DFT results

[PBEsol] BiSbSeTe2, nanosheet: calculated largest gap near EF = 0.742 eV, calculated occupied-unoccupied gap = 0.742 eV
[r2SCAN] ScSbSeTe2, Sn substituting for Sb in a sheet, 1 in 7: calculated largest gap near EF = 1.133 eV, calculated occupied-unoccupied gap = 0.000 eV
[r2SCAN] SnZrBa2O6 in No. 123, N(O) (next to 1 Sn and 1 Zr), 1 of 24 replaced: calculated largest gap near EF = 2.277 eV, calculated occupied-unoccupied gap = 1.173 eV [observed: undoped BaZr0.5Sn0.5O3 (alloy, Pm-3m): band gap 4.2 eV (UV-vis diffuse reflectance at room temperature)]
[LDA] SnInLiO4 in No. 26: calculated largest gap near EF = 1.624 eV, calculated occupied-unoccupied gap = 1.624 eV
[PBE] InGaZnO4 (IGZO) in No. 160: calculated largest gap near EF = 1.357 eV, calculated occupied-unoccupied gap = 1.357 eV [observed: InGaZnO4 (R-3m): band gap 3.5 eV (single crystal)]
[r2SCAN] willemite-II silicon nitride in No. 220, In(Si), 1 of 12 replaced: calculated largest gap near EF = 4.295 eV, calculated occupied-unoccupied gap = 0.000 eV [observed: undoped Si3N4 (Fd-3m): band gap 4.85 eV (powder, soft X-ray emission and absorption)]
[r2SCAN] InScY2N4 in No. 12, neutral Cu(i), 32-site supercell: calculated largest gap near EF = 1.274 eV, calculated occupied-unoccupied gap = 0.000 eV
[HSEsol] LiAlSe2 in R-3m: calculated largest gap near EF = 2.384 eV, calculated occupied-unoccupied gap = 2.384 eV [observed: LiAlSe2 (Pna21): band gap 3.6 eV (powder, optical band gap)]